Compound, Symmetry, System, Theory, Enthalpy of formation [eV atom⁻¹], measured
rock-salt YAs, "Fm-3m, no. 225", -, r²SCAN, -1.82, "formation enthalpy = -324 kJ/mol (298 K, thermochemical tables)"
LaInMo2O8, P4/nnc, -, r²SCAN, -2.40, -
rock-salt CaO, -, -, r2SCAN+rVV10, -3.28, "formation enthalpy = -635.5 kJ/mol, or -3.293 eV/atom (NaCl type)"
cubic perovskite KMgH3, -, -, r²SCAN, -0.36, -
LiAgSn2Te3, "R3m, no. 160", -, GGA-PBE, -0.39, -
L21 Pd2TiSn, -, -, r²SCAN, -0.61, -
Ge3SiAs4Se4, "Pnn2, no. 34", -, r2SCAN+rVV10, -0.23, -
PtGeTe, "P2_13, no. 198", -, r2SCAN+D4, -0.49, -
In5P3S2Br2, "Imm2, no. 44", -, r2SCAN+rVV10, -0.58, -
CsCaHF2, "P4/mmm, no. 123", -, r2SCAN+rVV10, -2.71, -
NdAuSb, "P6_3/mmc, no. 194", -, r²SCAN, -1.05, -
Ba3GeO, "R-3c, no. 167", -, r²SCAN, -1.51, -
Bi3Te2S, P-3m1, -, r2SCAN+rVV10, -0.28, -
VH2, "I4/mmm, no. 139", -, r2SCAN+rVV10, -0.30, -
RbK2(TeO3)F, Cm, -, r²SCAN, -1.95, -
MoCrC2, "P-6m2, no. 187", -, r²SCAN, 0.03, -
MgHgCd, "Amm2, no. 38", -, r²SCAN, -0.12, -
LuNiGe3, Cmmm, -, r²SCAN, -0.52, -
Li3P, "Fm-3m, no. 225", -, r²SCAN, -0.76, -
MnPd2As, Fm-3m, -, r²SCAN, -0.35, -
TbNiSi3, "Cmmm, no. 65", -, r²SCAN, -0.72, -
Ca3Ag7Ga2, "C2/m, no. 12", non-spin-polarized, r²SCAN, -0.28, -
Rb2HgCdBr6, Fm-3m, -, r2SCAN+rVV10, -1.25, -
Cs2I3(HF2), "C2/m, no. 12", -, rev-vdW-DF2, -1.53, -
TiO2, "Cmmm, no. 65", -, r²SCAN, -3.28, TiO2 (phase not stated): formation enthalpy = -939.7 kJ/mol (298.15 K)
Cs3H2F, "P4/mmm, no. 123", -, r2SCAN+rVV10, -1.15, -
Cs2KBiCl6, "R-3, no. 148", -, r2SCAN+rVV10, -1.95, -
LaNiGe, P-6m2, -, r²SCAN, -0.74, -
Ta3O7F, "P2/c, no. 13", -, r2SCAN+rVV10, -3.20, -
RbNaSc2O4, "P2/m, no. 10", -, r2SCAN+rVV10, -3.01, -
Li2ZnTeS, P3m1, -, r²SCAN, -1.08, -
Th2Te, "I4/mmm, no. 139", -, r2SCAN+rVV10, -0.60, -